First-principles data

tetragonal W₂MnPtNi₂ [No. 99], +0.8% biaxial strain in the (100) plane by PBEsol => lattice constant c 11.32 Å, density 15.30 g/cm³, mean distance to the nearest neighbour 2.619 Å, shortest distance from Ni to its first shell of neighbours 2.603 Å, longest distance from Ni to its first shell of neighbours 2.677 Å, strain normal to the (100) plane -0.509 %
tetragonal CuAlTe₂ [No. 122], -1.6% uniaxial strain along [100] by HSE06 => lattice constant c 12.08 Å, density 5.216 g/cm³, mean distance to the nearest neighbour 2.607 Å, shortest distance from Cu to its first shell of neighbours 2.599 Å, longest distance from Cu to its first shell of neighbours 2.601 Å, mean transverse strain 0.637 % [lab value: unstrained CuAlTe2 (I-42d): a = 5.96, c = 11.78 Å (experimental value quoted from Hahn et al.); unstrained CuAlTe2 (chalcopyrite, I-42d): density = 5.5 g/cm³]
trigonal PbBPO₅ [No. 152], +2.4% biaxial strain in the (10-10) plane by r2SCAN => lattice constant c 7.045 Å, density 5.566 g/cm³, mean distance to the nearest neighbour 1.624 Å, shortest distance from P to its first shell of neighbours 1.505 Å, longest distance from P to its first shell of neighbours 1.591 Å, strain normal to the (10-10) plane -1.618 % [lab value: unstrained PbBPO5 (P3121): a = 6.851, c = 6.821 Å (diffraction)]
tetragonal CoNiP [No. 129], -3% biaxial strain in the (100) plane by r2SCAN => lattice constant c 5.502 Å, density 7.957 g/cm³, mean distance to the nearest neighbour 2.097 Å, shortest distance from Ni to its first shell of neighbours 2.183 Å, longest distance from Ni to its first shell of neighbours 2.376 Å, strain normal to the (100) plane 3.132 %
tetragonal TaMo₈ [No. 139], +1% biaxial strain in the (100) plane by r2SCAN => lattice constant c 3.203 Å, density 10.85 g/cm³, mean distance to the nearest neighbour 2.733 Å, shortest distance from Ta to its first shell of neighbours 2.783 Å, longest distance from Ta to its first shell of neighbours 2.783 Å, strain normal to the (100) plane -0.665 %
tetragonal Ni₁₂AlP₃ [No. 123], +0.8% biaxial strain in the (100) plane by r2SCAN => lattice constant c 14.00 Å, density 8.113 g/cm³, mean distance to the nearest neighbour 2.407 Å, shortest distance from Ni to its first shell of neighbours 2.353 Å, longest distance from Ni to its first shell of neighbours 2.547 Å, strain normal to the (100) plane -0.875 %
rhombohedral Hf₂CrMn₃ [No. 166], -1.2% biaxial strain in the (10-10) plane by PBEsol => lattice constant c 11.55 Å, density 11.58 g/cm³, mean distance to the nearest neighbour 2.528 Å, shortest distance from Cr to its first shell of neighbours 2.397 Å, longest distance from Cr to its first shell of neighbours 2.409 Å, strain normal to the (10-10) plane 1.236 %
tetragonal AgLi₂PSe₄ [No. 121] by r2SCAN (remark: doubtful) => lattice constant c 10.66 Å
tetragonal Ru₂NiCuAl₂ [No. 99], +0.5% uniaxial strain along [100] by r2SCAN => lattice constant c 17.22 Å, density 8.312 g/cm³, mean distance to the nearest neighbour 2.527 Å, shortest distance from Ni to its first shell of neighbours 2.466 Å, longest distance from Ni to its first shell of neighbours 2.973 Å, mean transverse strain -0.183 %
chalcopyrite CuInS₂ [No. 122], +2% uniaxial strain along [100] by PBEsol => lattice constant c 10.96 Å, density 4.826 g/cm³, mean distance to the nearest neighbour 2.337 Å, shortest distance from Cu to its first shell of neighbours 2.286 Å, longest distance from Cu to its first shell of neighbours 2.288 Å, mean transverse strain -0.791 % [lab value: unstrained CuInS2 (chalcopyrite, I-42d): a = 5.52, c = 11.06 Å, density = 4.75 g/cm³]
Pd2CuSn4 [R-3m], +3% biaxial strain in the (11-20) plane by r2SCAN => lattice constant c 28.03 Å, density 8.397 g/cm³, mean distance to the nearest neighbour 2.704 Å, shortest distance from Cu to its first shell of neighbours 2.659 Å, longest distance from Cu to its first shell of neighbours 2.792 Å, strain normal to the (11-20) plane -3.772 %
B8 MgTe, -1% uniaxial strain along [1-100] by HSE06 => lattice constant c 6.839 Å, density 4.869 g/cm³, mean distance to the nearest neighbour 2.947 Å, shortest distance from Mg to its first shell of neighbours 2.947 Å, longest distance from Mg to its first shell of neighbours 2.965 Å, mean transverse strain 0.245 % [lab value: unstrained MgTe (wurtzite, P63mc): density = 3.85 g/cm³]